Computed values

## dicesium tin hexaiodide double perovskite, uniaxially strained by -0.75% along [111]
DFT (PBE) results
energy difference ΔE with respect to the unstrained lattice: 0.105 meV per atom
uniaxial normal stress (compression negative): -0.086 GPa

## silver sesquioxide (Ag2O3) (Fdd2, No. 43)
DFT (PBE) results
effective mass of electrons: 1.05 m0

## ordered Ba0.5Sr0.5HfO3 (Imm2, No. 44)
WC results
calculated smallest valence-to-conduction band gap at the same k-point: 3.955 eV

## WNbAsP3 (Cm, No. 8)
DFT (PBE) results
density of states N(E) averaged over approximately E_F ± 0.2 eV: 0.402 states/eV per atom

## PtCo (Pm-3m, No. 221)
DFT (PBEsol) results
atomic volume: 13.1 Å3/atom
lab value: PtCo (P4/mmm): volume = 13.34 Å³/atom (diffraction)

## RhCrGe (Ima2, No. 46)
DFT (PBE) results
ΔE_f: -0.24 eV atom⁻¹

## B2 RuZr, ε_biax = +1.2% in the (001) plane
PET-OMAD-S (machine-learned potential) results
energy difference ΔE with respect to the unstrained lattice: 5.580 meV per atom
mean biaxial stress (tension positive): 4.407 GPa

## ordered Ga0.5Al0.5Sb (P3m1, No. 156), +2% biaxial (11-20) strain at constant perpendicular cell length
MACE-MPA-0 (machine-learned potential) results
energy difference ΔE with respect to the unstrained lattice: 8.537 meV per atom
mean biaxial stress (tension positive): 2.192 GPa

## zinc-blende cadmium monosulfide (F-43m, No. 216)
PET-OMat-S (machine-learned potential) results
energy per atom referenced to form 1 in space group R3m: 0.63 meV per atom

## Cd2Zn6SeS5Te2 (Cmm2), -1% biaxial strain in the (001) plane
DFT (PBE) results
unit-cell edge length a: 8.084 Å
unit-cell parameter b: 8.109 Å
c-axis length: 11.73 Å
density: 4.802 g cm⁻³
mean NN distance: 2.447 Å
minimum distance from Cd to its nearest neighbors: 2.563 Å

## CrHfN2 (P-3m1, No. 164)
r2SCAN meta-GGA results
magnetic moment: 0.62 μ_B/atom

## LaCd4Sr (F-43m, No. 216)
DFT (PBEsol) results
atomic volume: 25.6 Å3/atom